Within LDA, monoclinic Rb2SrPb2Se4 (#12) (remark: doubtful: it includes the strain energy of another functional's geometry) is found to have a heat of formation of -1.0 eV/atom.
Within rigid-ion Morse (force field), trigonal ZnO (#156) is found to have a V/N of 12 Å^3/atom. In experiments on ZnO (P63mc), the volume is 11.90 Å³/atom (298 K, diffraction).